Compound	Symmetry	experiment	Functional	Calculated min. direct gap [eV]
Pb2SeS	P-4m2	PbS0.5Se0.5 (alloy, Fm-3m): band gap = 0.33 eV (300 K)	HSEsol	1.300
Cs$_{4}$HClBr$_{2}$	P2/m, no. 10	-	r2SCAN	3.788